SrPbF6 in R-3 by r2SCAN0 => calculated bandgap 7.52 eV
Sn₂TaSe₄Te₂ in C2/m, biaxial ε∥ = +0.5%, (001) plane by optB86b-vdW => calculated bandgap 0.00 eV
CuBiS2 in I-42d by HSE06 => calculated bandgap 1.10 eV; vs measured: CuBiS2 (Pnma): band gap = 1.65 eV (approximate value)
Ti₂TaSi₃ in P2/m by HSE12+SOC => calculated bandgap 0.00 eV
CsCl-type CsAu in Pm-3m by AK13 => calculated bandgap 2.74 eV; vs measured: optical gap = 2.6 eV (optical absorption)
Zn2PSe4 in I-42m by HSE06 => calculated bandgap 0.00 eV
LiCu2VS4 in P-42m by HSE06 => calculated bandgap 1.95 eV
KTaN₂ in I4̄2d by WC => calculated bandgap 2.63 eV; vs measured: KTaN2 (Pbca): band gap = 2.5 eV (powder, diffuse reflectance)
Tl₂ZnGeS₄ in I4̄2m, in the Tl₂CdGeS₄ lattice by evGW0@PBEsol => calculated bandgap 1.84 eV
Hg4CdSe2Te3 in Imm2, +0.5% biaxial strain in the (010) plane by HSE06 => calculated bandgap 0.00 eV
ordered CdS₀.₄Se₀.₂Te₀.₄ in R3m by HSE06 => calculated bandgap 0.83 eV
TaNi₅ in Cmmm by PBEsol+SOC => calculated bandgap 0.00 eV
Si7C in P-4m2, +0.5% biaxial strain in the (001) plane by WC => calculated bandgap 0.00 eV
MgGa₂Zn₂ in I4/mmm by PBEsol => calculated bandgap 0.00 eV
GaAl₄As₂Bi₃ in I4̄m2, in the GaAl₄As₂Sb₃ lattice by HSE06 => calculated bandgap 0.97 eV
TiWVC3 in P3m1, -1% biaxial strain in the (10-10) plane by PBEsol => calculated bandgap 0.00 eV
SeOF₂ (seleninyl fluoride) in P2₁/m, P = 3 GPa by PBEsol+D3 => calculated bandgap 3.83 eV
Hf2SnGeO8 in C222 by evGW0@PBEsol => calculated bandgap 5.10 eV
Ru₂NiAl₃ in P4/mmm by HSE06 => calculated bandgap 0.00 eV
MgZn₅O₆ in P3̄m1 by AM05+U => calculated bandgap 2.24 eV
CuRh₂ in P3̄m1, in the IrRh₂ lattice by LDA => calculated bandgap 0.00 eV
Sn3SSe3Te2 in P3m1 by HSE06+D3(BJ) => calculated bandgap 0.00 eV
LiNbO3-type zinc metastannate in R3c, biaxial ε∥ = +1%, (112̄0) plane by HSE06 => calculated bandgap 3.00 eV; vs measured: unstrained ZnSnO3 (R3c): band gap = 3.4 eV
NiAl in P213 by MVS => calculated bandgap 0.00 eV; vs measured: NiAl (CsCl structure, Pm-3m): band gap = 0 eV (metallic, no gap)